DFT results

NbO5V [Cm], -1.5% biaxial strain in the (001) plane / PBE / volume: 13 Å³/atom
Al8TaTi2W [Imm2], +1.5% uniaxial strain along [100], other dimensions held / PBEsol / mean distance to the nearest neighbour: 2.688 Å / shortest distance from Ta to its first shell of neighbours: 2.712 Å / longest distance from Ta to its first shell of neighbours: 3.108 Å
BaBi2Co2O [P4/mmm] / MACE-MPA-0 (machine-learned potential) (remark: without LO-TO splitting) / highest zone-center phonon: 359 cm-1
Ru9Rh [P-6m2], +2.4% biaxial strain in the (0001) plane, other dimensions held / r2SCAN / density of states within about 0.2 eV of the Fermi level: 0.893 states/eV per atom / energy relative to the unstrained cell: 34.24 meV/atom / mean in-plane stress, positive in tension: 16.30 GPa
PbSnTe2 [P4/mmm], +1.5% uniaxial strain along [100] / vdW-DF (remark: without LO-TO splitting) / highest zone-center phonon: 72 cm-1 [experiment: unstrained Pb0.5Sn0.5Te (alloy, cubic rocksalt, Fm-3m): highest zone-centre phonon 41.13 cm⁻¹ (300 K, inelastic neutron scattering)]
HfO6PbSr2 [Fm-3m] / r²SCAN+rVV10 (remark: doubtful) / hole mass (harmonic mean over directions): 1.257 m_e
As2PTlZn3 [P-6m2], +0.5% biaxial strain in the (0001) plane / PBEsol / density of states within about 0.2 eV of the Fermi level: 0.480 states/eV per atom / energy relative to the unstrained cell: 0.420 meV/atom
Cd3Mg4O7 [Imm2], -1% uniaxial strain along [010] / PET-OMat-S (machine-learned potential) / energy relative to the unstrained cell: 0.436 meV/atom / uniaxial stress, positive in tension: -0.987 GPa